Formula  Space group  System  Theory  Remark  Result  experiment
Ga2 S2 Te1  I4_1md  Hf-on-Ga substitution, 1 of 16 replaced  HSE  -  calculated maximum gap around the Fermi energy 1.959 eV; calculated ε(lowest unoccupied) − ε(highest occupied) 0.698 eV; cell spin magnetic moment 1 μB; maximum site-projected spin moment 0.408 μB  -
ordered In0.8Al0.2As0.2Sb0.8  P1  Cd-on-In substitution (site 2 of 4), 1 of 12 replaced  HSE  -  calculated maximum gap around the Fermi energy 0.279 eV; calculated ε(lowest unoccupied) − ε(highest occupied) 0.000 eV  -
copper indium telluride  I-42d  Co-on-Cu substitution, 1 of 8 replaced  DD-RSH-CAM  -  calculated maximum gap around the Fermi energy 0.831 eV; maximum site-projected spin moment 2.727 μB  undoped CuInTe2 (chalcopyrite, I-42d): band gap 0.98 eV
Sr3SiO5  P4/ncc  -  HSE  -  calculated maximum gap around the Fermi energy 5.496 eV; calculated ε(lowest unoccupied) − ε(highest occupied) 5.496 eV  -
ordered Cs0.75Rb0.25Br  I4/mmm  -  DD-RSH-CAM  -  calculated maximum gap around the Fermi energy 7.635 eV; calculated ε(lowest unoccupied) − ε(highest occupied) 7.635 eV  -
Sn4Ge4SSe7  Pm  -  DD-RSH-CAM  -  calculated maximum gap around the Fermi energy 0.927 eV; calculated ε(lowest unoccupied) − ε(highest occupied) 0.927 eV  -
gadolinium oxyorthosilicate  P2_1/c  Al-on-Si substitution, 1 of 4 replaced  HISS  -  calculated maximum gap around the Fermi energy 4.912 eV; calculated ε(lowest unoccupied) − ε(highest occupied) 1.938 eV; cell spin magnetic moment 55 μB; maximum site-projected spin moment 6.938 μB  undoped Gd2SiO5 (P21/c): band gap 5.95 eV
RbCuO2  C2/c  Cs substituting for Rb, 1 in 8  HSE  -  calculated maximum gap around the Fermi energy 2.985 eV; calculated ε(lowest unoccupied) − ε(highest occupied) 2.985 eV  -
NbS3-I  P-1  Si substituting for S (site 4 of 6), 1 in 24  GW (G0W0 from r²SCAN)  -  calculated maximum gap around the Fermi energy 0.786 eV; calculated ε(lowest unoccupied) − ε(highest occupied) 0.786 eV  undoped NbS3 (P-1): band gap 1.0 eV (photoconduction edge)
C7 Si6 Ti1  Imm2  Ge-on-C substitution (site 4 of 4), with 2.86% germanium  EV93  -  calculated maximum gap around the Fermi energy 1.107 eV; calculated ε(lowest unoccupied) − ε(highest occupied) 1.107 eV  -
calcium selenate  Cmce  -  HSE  -  calculated maximum gap around the Fermi energy 6.003 eV; calculated ε(lowest unoccupied) − ε(highest occupied) 6.003 eV  -
ordered Mg0.5Cd0.5O  Pmmn  neutral O vacancy (next to 2 Cd and 4 Mg), supercell of 32 atoms  HSE  -  calculated maximum gap around the Fermi energy 2.116 eV; calculated ε(lowest unoccupied) − ε(highest occupied) 2.116 eV  -
Cl6 Cs2 Mn1  Fm-3m  neutral Cl vacancy, supercell of 36 atoms  DSH  doubtful  calculated maximum gap around the Fermi energy 3.206 eV  -
Cl3 K1 Tc1  Cc  -  DD-RSH-CAM  -  calculated maximum gap around the Fermi energy 5.330 eV; calculated ε(lowest unoccupied) − ε(highest occupied) 5.330 eV  -
orthorhombic magnesium silicon nitride  Pna2_1  Nb-on-Si substitution, 1 of 8 replaced  HSE  -  calculated maximum gap around the Fermi energy 3.000 eV; calculated ε(lowest unoccupied) − ε(highest occupied) 1.831 eV; cell spin magnetic moment 1 μB  undoped MgSiN2 (wurtzite-type superstructure, orthorhombic, Pna21): band gap 5.6 eV (powder, X-ray absorption and emission spectroscopy)
palladium tetrafluoride  I4_1md  Au-on-Pd substitution, 1 of 8 replaced  r²SCAN  -  calculated maximum gap around the Fermi energy 0.803 eV; calculated ε(lowest unoccupied) − ε(highest occupied) 0.803 eV  -
Bi2 O1 S2  Cmme  -  HSE06+D3(BJ)  -  calculated maximum gap around the Fermi energy 1.281 eV; calculated ε(lowest unoccupied) − ε(highest occupied) 1.281 eV  Bi2 O1 S2 (tetragonal layered, CeOBiS2 type, P4/nmm): band gap 0.99 eV (powder, diffuse reflectance)
Bi2 Ca1 Li2 Na2  R-3m  -  GGA-PBEsol  -  calculated maximum gap around the Fermi energy 0.425 eV; calculated ε(lowest unoccupied) − ε(highest occupied) 0.425 eV  -
SrCaNI  P-6m2  neutral Sr vacancy, 32-atom cell  vdW-DF-cx  -  calculated maximum gap around the Fermi energy 2.028 eV; calculated ε(lowest unoccupied) − ε(highest occupied) 0.033 eV  -
Al3 As7 Ga4  P1  Pb-on-Al substitution (site 2 of 2), 1 of 6 replaced  DD-r²SCANH  doubtful: a hybrid seldom loses a moment, so this one has probably kept a false state from its start  calculated maximum gap around the Fermi energy 1.016 eV; calculated ε(lowest unoccupied) − ε(highest occupied) 0.000 eV; cell spin magnetic moment 0.000 μB; maximum site-projected spin moment 0.000 μB  -
ordered AgTe0.5SSe0.5  Cmc2_1  As-on-Se substitution, 1 of 4 replaced  r²SCAN  -  calculated maximum gap around the Fermi energy 0.826 eV; calculated ε(lowest unoccupied) − ε(highest occupied) 0.000 eV  -
P1 Rb1 Zn1  P6_3/mmc  As-on-P substitution, 1 of 18 replaced  M06-2X  -  calculated maximum gap around the Fermi energy 3.015 eV; calculated ε(lowest unoccupied) − ε(highest occupied) 3.015 eV  -
ordered Mg0.625Zn0.375O  P2/m  -  WC  -  calculated maximum gap around the Fermi energy 2.877 eV; calculated ε(lowest unoccupied) − ε(highest occupied) 2.877 eV  -
wolframite InTaO4  P2/c  Pt substituting for Ta, 25% Pt  DD-r²SCANH  -  calculated maximum gap around the Fermi energy 2.314 eV; calculated ε(lowest unoccupied) − ε(highest occupied) 1.985 eV; cell spin magnetic moment 1 μB; maximum site-projected spin moment 0.392 μB  -